| formula | space group | system | experimental value | functional | computed Eg [eV] |
|---|---|---|---|---|---|
| tetragonal lead fluoride (PbF2) | P42/mnm | - | PbF2 (phase not stated): band gap = 5.8 eV (300 K) | RS-DDH | 6.06 |
| rhombohedral Lu2YBiO6 | R3 | lattice fixed to that of Lu2BiSbO6 | - | HSE06 | 4.59 |
| monoclinic InGaAlN3 | Cm | - | - | LDA | 1.41 |
| cubic ordered CdTe0.75S0.25 | P-43m | - | - | HSE06 | 1.43 |
| SrPbF6 | R-3 | - | - | r2SCAN+rVV10 | 4.62 |
| triclinic BaCu2TiTe3Se | P1 | - | - | HSE06 | 1.53 |
| tetragonal Sn4S5 | I4/m | - | - | LDA | 0.00 |
| monoclinic Ca5B3O9F | Cm | -1.5% strain applied along the [010] axis | - | HSE06 | 6.06 |
| tetragonal Rb2Na2SeTe | P4mm | - | - | HSE06 | 2.72 |
| rhombohedral cadmium metastannate (CdSnO3) | R3c | - | CdSnO3 (Pnma): optical gap = 3.0 eV (at an unstated temperature) | LDA | 0.78 |
| rhombohedral NaIrF6 | R-3 | -1.5% strain applied along the [1-100] axis | - | HSE06 | 1.82 |
| KSr4 | R-3m | - | - | PBEsol | 0.00 |
| pyrite-type GeN2 | Pa-3 | +1% (001) biaxial strain | - | r2SCAN+D3(BJ) | 2.86 |
| Ti2Cu3Ga | R-3m | on the lattice of Sc2Cu3Ga | - | PBEsol | 0.00 |
| tetragonal HfPdNi2Ge2 | P4mm | - | - | LDA | 0.00 |
| rhombohedral CuSc2O | R3m | +3% biaxial strain parallel to (0001), zero out-of-plane strain | - | HSE06 | 0.00 |
| monoclinic Sr2TiGeO6 | C2/m | lattice fixed to that of Sr2TiSnO6 | - | r2SCAN | 2.75 |
| tetragonal Sc2Te | I4/mmm | -1.5% (001) biaxial strain | - | HISS | 0.00 |
| InGa6As5Sb2 | Imm2 | at 3 GPa | - | HSE06 | 0.82 |
| tetragonal Sr2CuO2F2 | I4/mmm | - | - | PBEsol+DMFT | 0.77 |
| rhombohedral B2PSb | R3m | - | - | rSCAN | 0.45 |
| rhombohedral Ba2SrW2O9 | R-3m | [1-100], [0001] shear strain component = +2.25% | - | HSE06 | 4.12 |
| tetragonal CdSn3S4 | P4/mmm | - | - | WC | 0.00 |
| tetragonal W3Ta | P4/mmm | lattice fixed to that of W3Mo | - | LDA | 0.00 |